Calculated properties

1. Li5RbH4At2 (#21): DSH theoretical smallest direct gap 5.289 eV
2. Zn3CdO4 (#166), lattice fixed to that of MgZn3O4: HSE06 theoretical smallest direct gap 2.369 eV [measured: Zn3CdO4 (alloy, P63mc): band gap 2.46 eV (film, near-band-edge luminescence)]
3. B3N2P (#119), at 5 gigapascals: r2SCAN theoretical smallest direct gap 1.947 eV
4. AuPS2 (Pm), -1% biaxial strain in the (100) plane: HSE06+D3 theoretical smallest direct gap 1.781 eV, energy relative to the unstrained cell 1.876 meV/atom, mean in-plane stress, positive in tension -1.285 GPa
5. La2MgSiO6 (#148), lattice fixed to that of MgY2SiO6: rev-vdW-DF2 theoretical smallest direct gap 3.921 eV
6. ZrHfGe2O8 (#119), (100)-plane biaxial strain: -1.5%: HSE06 theoretical smallest direct gap 6.525 eV
7. Ge2Si (#141), (110)-plane biaxial strain: +2%: sX-LDA theoretical smallest direct gap 0.661 eV
8. Cd3PBrI2 (#6): HSE06 theoretical smallest direct gap 2.200 eV